Simulation summary

At the MACE-MPA-0 (machine-learned potential) level, MgSnN2 in P3m1 (at 12 GPa) shows a softest optical mode frequency at q = 0 (negative if unstable) of 123.4 cm^-1.
At the HSE06 level, Cr2AlNbSe6 in R3, rhombohedral ((0001) plane strained biaxially by +1.5%) shows a net spin moment of 0.39 μB per atom.
According to PBEsol, ordered Cd0.5Zn0.5S in P3m1, trigonal (uniaxial [0001] strain of -1%) has a softest optical mode frequency at q = 0 (negative if unstable) of 48.93 cm^-1, an average electronic part of the relative permittivity of 6.165 and a static refractive index n(0) averaged over directions of 2.483.
According to SCAN, Ti3TaSi4 in Pmmm, orthorhombic has an electronic density of states near the Fermi level (within about 0.2 eV) of 0.525 states/eV per atom.
According to r2SCAN, MgCu6O7 in C2/m, monoclinic has an electronic density of states near the Fermi level (within about 0.4 eV) of 0.568 states/eV per atom, a spin polarization ratio near the Fermi energy of -24.34 % and a maximum local spin moment of 0.568 μB.
According to PET-OMat-S (machine-learned potential), RuNi3Si8 in C2/m has a softest optical mode frequency at q = 0 (negative if unstable) of 89.45 cm^-1.
At the PET-OMAD-S (machine-learned potential) level, NbW6 in C2/m (+3% biaxial strain in the (001) plane) shows a strain energy of 37.42 meV atom⁻¹ and a mean in-plane normal stress in the tension-positive convention of 12.37 GPa.
According to PBEsol, cubic perovskite RbNbO3 (fixed KNbO3 cell) has a bulk elastic modulus of 215 GPa.
At the r2SCAN level, Li5SbO5 in C2/m, monoclinic shows a hole effective mass (harmonic mean over directions) of 1.388 m_e.
At the r2SCAN level, ordered Sn0.1Si0.4Ge0.5 in I-4, tetragonal (uniaxial [100] strain of +1%) shows a calculated E_g of 0.73 eV.
At the PBEsol level, HfZrO4 in I-4m2 shows a cell length a of 3.986 Å, a cell length c of 10.56 Å, a theoretical density of 6.602 g/cc and an average distance from each atom to its closest neighbor of 2.057 Å.
At the PBEsol level, TiVO4 in P-421m (+1.5% biaxial strain in the (100) plane) shows a net spin moment of 0.17 μB per atom.
According to LDA, PbHgSTe in Pmm2, orthorhombic has an electronic density of states near the Fermi level (within about 0.2 eV) of 0.072 states/eV per atom, a Voigt–Reuss–Hill shear modulus of 17.43 GPa, a Young's modulus (Voigt–Reuss–Hill average) of 44.76 GPa, a ν_VRH of 0.284, a polycrystalline P-wave velocity of 2.606 km s⁻¹ and a polycrystalline shear wave velocity of 1.432 km s⁻¹.
According to rSCAN, AuCrO2 in C2/m, monoclinic has a net spin moment of 0.00 μB per atom.
According to LAK, wurtzite BN has a formation energy from the elements of -1.26 eV atom⁻¹. Experiment gives it a formation enthalpy of -1.364 eV/atom (powder, 298.15 K, fluorine bomb calorimetry).
According to PBEsol, Ga3AlAs4 in Pmm2 (+2% biaxial strain in the (100) plane, other dimensions held) has a softest optical mode frequency at q = 0 (negative if unstable) of 73.51 cm^-1.